{"compound": "PbEr2I2(0001) surface", "space_group": "No. 166", "method": "r2SCAN+rVV10", "remark": "4f levels left out", "electron affinity (semilocal DFT) [eV]": 3.85, "IE (semilocal DFT) [eV]": 3.96}
{"compound": "Sr15ZnCo8Nb8O48(10-2) surface", "space_group": "No. 1", "system": "NSP calculation", "method": "r2SCAN+U", "specific surface energy [J/m2]": 1.51}
{"compound": "HoMnO4(100) surface", "space_group": "No. 141", "method": "r2SCAN+rVV10", "remark": "4f levels left out", "electron affinity (semilocal DFT) [eV]": 5.16, "IE (semilocal DFT) [eV]": 6.59}
{"compound": "SrZr8Nb7C16", "space_group": "P-1", "method": "DFT (r2SCAN)", "volume [A^3/atom]": 12.5}
{"compound": "BeCN2", "space_group": "I-4m2", "system": "(100) surface", "method": "DFT (r2SCAN)", "specific surface energy [J/m2]": 0.51}
{"compound": "Zn3TeS2", "space_group": "No. 9", "system": "Ni at an interstitial site (Ni_i)", "method": "r2SCAN, against HSE06's band edges", "donor level below the CBM [eV]": 1.38, "min(ET − EV, EC − ET) for the deepest defect level [eV]": 1.20}
{"compound": "Ag2GeS3", "space_group": "No. 9", "method": "hybrid DFT (HSE06)", "theoretical energy band gap [eV]": 2.06, "experiment": "Ag2GeS3 (Cmc21): band gap = 1.98 eV (optical absorption edge)"}
{"compound": "Ni7B3", "space_group": "No. 186", "method": "DFT (r2SCAN)", "formation enthalpy [eV/atom]": -0.26}
{"compound": "HfTeSe", "space_group": "P3m1", "system": "(01-13) surface", "method": "r2SCAN+D4", "specific surface energy [J/m2]": 0.38}
{"compound": "Ag3SnAs7", "space_group": "No. 11", "method": "DFT (r2SCAN)", "net magnetic moment μ [μB per atom]": 0.00}
{"compound": "Cu8Ga7AsO16(120) surface", "space_group": "No. 12", "method": "DFT (r2SCAN)", "specific surface energy [J/m2]": 0.58}
{"compound": "In31RuO32", "space_group": "No. 107", "method": "DFT (r2SCAN)", "bulk modulus B0 [GPa]": 97}
{"compound": "TiV2O6", "space_group": "No. 8", "method": "r2SCAN+U+rVV10", "theoretical density [g/cm3]": 4.19, "E_hull (compound itself excluded from the hull) [meV/atom]": 101}
{"compound": "BiSeCl (bismuth selenide chloride)", "space_group": "No. 62", "method": "G0W0 with spin-orbit coupling", "theoretical energy band gap [eV]": 2.21}
{"compound": "LaPtIn", "space_group": "No. 189", "method": "r2SCAN+rVV10", "bulk modulus B0 [GPa]": 98}
{"compound": "HfTi5N6", "space_group": "No. 12", "method": "DFT (r2SCAN)", "G [GPa]": 189, "Young's modulus [GPa]": 464}